DFT results

Crystal	Space group	Case	Method	Remark	Result	observed
PbSe2	I4/mcm	substitutional vanadium on the Pb site, V doping level: 12.5%	HSE	-	calculated largest E_g near the Fermi energy 0.414 eV; calculated electronic gap between occupied and empty levels 0.000 eV; total magnetic moment per cell 3 Bohr magnetons; largest local magnetic moment (spin contribution) 2.382 Bohr magnetons	-
monoclinic AlNbO4	C2/m	-	HSE	-	calculated largest E_g near the Fermi energy 5.129 eV; calculated electronic gap between occupied and empty levels 5.129 eV	-
gamma-Sr2GeSe4	-	substitutional S on the Se site (3-fold site), site fraction 1/16	PBEsol+D3	-	calculated largest E_g near the Fermi energy 2.001 eV; calculated electronic gap between occupied and empty levels 2.001 eV	undoped Sr2GeSe4 (Ama2): band gap = 2.0 eV (optical)
ordered Cd0.75Hg0.25S	P-43m	substitutional Zn on the Hg site, site fraction 1/4	DD-r²SCANH	-	calculated largest E_g near the Fermi energy 1.857 eV; calculated electronic gap between occupied and empty levels 1.857 eV	-
galena (PbS)	Fm-3m	Sn substituting for Pb, 3.7% Sn	LC-ωPBE	-	calculated largest E_g near the Fermi energy 4.590 eV; calculated electronic gap between occupied and empty levels 4.590 eV	undoped PbS (Fm-3m): band gap = 0.41 eV (powder, diffuse reflectance)
ferroelectric LiTaO3	R3c	-	GGA-PBEsol	-	calculated largest E_g near the Fermi energy 3.796 eV; calculated electronic gap between occupied and empty levels 3.796 eV	band gap = 4.7 eV
MgCd6ZnSe8	P-42m	substitutional Te on the Se site (next to 3 Cd and 1 Mg), site fraction 1/16	DD-r²SCANH	-	calculated largest E_g near the Fermi energy 2.183 eV; calculated electronic gap between occupied and empty levels 2.183 eV	-
Cu2CdIn2Se5	P1	neutral Cd on the Cu site (site 1 of 2), 30-atom supercell	HSE	-	calculated largest E_g near the Fermi energy 0.637 eV; calculated electronic gap between occupied and empty levels 0.000 eV	-
γ-GaSe	R3m	substitutional Au on the Se site (site 2 of 2), site fraction 1/14	r²SCAN+D3(BJ)	-	calculated largest E_g near the Fermi energy 0.791 eV; calculated electronic gap between occupied and empty levels 0.000 eV	undoped GaSe (R3m): band gap = 2.0 eV
TeSe2	C2	-	LMBJ	-	calculated largest E_g near the Fermi energy 0.912 eV; calculated electronic gap between occupied and empty levels 0.912 eV	-
LiTlSSe	I2_12_12_1	neutral S on the Se site, 32-atom supercell	r²SCAN	-	calculated largest E_g near the Fermi energy 1.356 eV; calculated electronic gap between occupied and empty levels 1.356 eV	-
Li2CrCl4	C2/c	Cd substituting for Li (6-fold site), 1 in 8	GGA-PBEsol	not the ground state; doubtful	calculated largest E_g near the Fermi energy 0.383 eV	-